{"compound": "Al6N5P", "space_group": "R3, no. 146", "method": "GGA-PBEsol", "static permittivity": 10.4}
{"compound": "Ba2HfO4 (barium hafnium oxide)", "space_group": "I4/mmm, no. 139", "system": "-1% isotropic strain within the (110) plane", "method": "GGA-PBEsol", "static permittivity": 31.8}
{"compound": "SrZnSi2O6", "space_group": "R-3, no. 148", "method": "r²SCAN+D3(BJ)-ATM", "static permittivity": 9.3}
{"compound": "GaAlPAs", "space_group": "P3m1, no. 156", "system": "+1.5% isotropic strain within the (0001) plane", "method": "GGA-PBEsol", "remark": "doubtful", "static permittivity": 13.0}
{"compound": "Mg4Te2I3Br", "space_group": "Cm", "method": "r²SCAN+D3(BJ)-ATM", "static permittivity": 10.2}
{"compound": "CdZn5S4Te2", "space_group": "R3, no. 146", "method": "GGA-PBEsol", "remark": "doubtful", "static permittivity": 10.1}
{"compound": "Mg3La2O6", "space_group": "R3m", "method": "GGA-PBEsol", "remark": "doubtful", "static permittivity": 18.9}
{"compound": "C4F4S3", "space_group": "P-1, no. 2", "method": "r²SCAN+D3(BJ)", "static permittivity": 3.4}
{"compound": "beta-BeO", "system": "+0.5% isotropic strain within the (001) plane", "measured": "unstrained BeO (P63mc): static permittivity = 7 (ceramic, at 10 MHz)", "method": "GGA-PBEsol", "static permittivity": 7.0}
{"compound": "Rb2Pt3S4 (rubidium platinum sulfide)", "space_group": "Fmmm, no. 69", "method": "GGA-PBEsol", "static permittivity": 10.5}
{"compound": "UCdO4", "space_group": "R-3m", "method": "r2SCAN meta-GGA", "static permittivity": 21.6}
{"compound": "AuRhO2 (gold rhodium oxide)", "space_group": "R-3m, no. 166", "method": "GGA-PBEsol", "remark": "doubtful", "static permittivity": 17.0}
{"compound": "YTiTaO6 (yttrium titanium tantalum oxide)", "space_group": "P-31c, no. 163", "measured": "YTiTaO6 (alloy, Pbcn): static permittivity = 22.1 (98% dense, microwave post resonator)", "method": "GGA-PBEsol", "static permittivity": 34.8}
{"compound": "A-type La2O3", "system": "-1% strain applied along the [11-20] axis", "measured": "unstrained La2O3 (hexagonal, P-3m1): static permittivity = 30", "method": "GGA-PBEsol", "static permittivity": 25.9}
{"compound": "Sr4PBiO", "space_group": "I4mm, no. 107", "method": "GGA-PBEsol", "remark": "doubtful", "static permittivity": 28.8}
{"compound": "RbAlF4", "space_group": "P4/mbm", "method": "GGA-PBEsol", "static permittivity": 7.0}
{"compound": "LiBi4Sb3O14", "space_group": "C2/c, no. 15", "method": "GGA-PBEsol", "static permittivity": 29.6}
{"compound": "layered perovskite K2SrTa2O7", "method": "GGA-PBEsol", "static permittivity": 43.1}
{"compound": "HfZr2TiO8 (hafnium zirconium titanium oxide)", "space_group": "C222, no. 21", "system": "+3% isotropic strain within the (010) plane", "method": "GGA-PBEsol", "remark": "doubtful", "static permittivity": 54.0}
{"compound": "LiF2H", "space_group": "R-3m, no. 166", "system": "+3% isotropic strain within the (11-20) plane", "method": "GGA-PBEsol", "static permittivity": 9.5}
{"compound": "Mg4S2I3Br", "space_group": "Cm, no. 8", "method": "r²SCAN+D3(BJ)-ATM", "static permittivity": 9.6}
{"compound": "Rb2CdGeO4", "space_group": "I-4", "method": "GGA-PBEsol", "static permittivity": 12.9}
{"compound": "Mg4S2SeTe", "space_group": "P3m1, no. 156", "system": "+1% isotropic strain within the (0001) plane", "method": "GGA-PBEsol", "static permittivity": 7.8}
{"compound": "SrHfS3 (strontium hafnium sulfide)", "space_group": "I4/mcm, no. 140", "method": "GGA-PBEsol", "remark": "doubtful", "static permittivity": 60.3}
{"compound": "NaRhS2 (sodium rhodium sulfide)", "space_group": "R3m, no. 160", "method": "GGA-PBEsol", "remark": "doubtful", "static permittivity": 15.0}
{"compound": "BeMg2Te3 (beryllium magnesium telluride)", "space_group": "Cmc2_1, no. 36", "method": "GGA-PBEsol", "static permittivity": 8.6}
{"compound": "Ca2TeF2", "space_group": "P-3m1", "method": "r2SCAN meta-GGA", "static permittivity": 11.2}
{"compound": "CaTiCl6 (calcium titanium chloride)", "space_group": "R-3m, no. 166", "method": "r²SCAN+D3(BJ)", "remark": "doubtful: it relaxed to a cell whose proportions differ from the given one's by over 8%", "static permittivity": 5.7}
{"compound": "RbLi2BrCl2", "space_group": "Immm", "method": "GGA-PBEsol", "remark": "doubtful: two programs disagree under PBEsol", "static permittivity": 31.8}
{"compound": "UBi2O6 (uranium bismuth oxide)", "space_group": "P-3m1, no. 164", "system": "+1% isotropic strain within the (0001) plane", "method": "GGA-PBEsol", "static permittivity": 42.4}
{"compound": "cotunnite (PbCl2)", "space_group": "Pnma", "measured": "static permittivity = 33.5 (C23, at 5 MHz)", "method": "r2SCAN meta-GGA", "static permittivity": 33.7}
{"compound": "Fr3HBr2", "space_group": "P-3m1, no. 164", "method": "GGA-PBEsol", "static permittivity": 7.5}